Computed values

## A15 Mo3Os (Pm-3n)
r2SCAN results
volume: 15 Å³ per atom
measured: volume 15.33 Å³/atom (diffraction)

## Ti5N4 (R-3m)
r2SCAN results
volume: 10 Å³ per atom

## Ba7Sr8LaO16 (R-3m)
r2SCAN0 results
volume: 19 Å³ per atom

## Ru5ZnGe4 (P4/mmm)
r2SCAN results
volume: 14 Å³ per atom

## Fe5Sn2B (I4/mcm)
r2SCAN results
volume: 14 Å³ per atom

## Ga2SiTe (P-4m2)
r2SCAN results
volume: 26 Å³ per atom

## RhTe7Se32 (P1)
r2SCAN+rVV10 results
volume: 30 Å³ per atom

## Ca2Sb2O5 (P21/m)
HSE06 results
volume: 17 Å³ per atom

## AuTh4Se3 (I4/mmm)
r2SCAN+rVV10 results
volume: 27 Å³ per atom

## Ba4Ti4O11 (P4/mmm)
r2SCAN results
volume: 14 Å³ per atom

## wurtz-stannite Li2CdGeO4
r2SCAN+rVV10 results
volume: 11 Å³ per atom
measured: volume 11.65 Å³/atom (diffraction)

## Pd4AlSb (Pnma)
r2SCAN results
volume: 16 Å³ per atom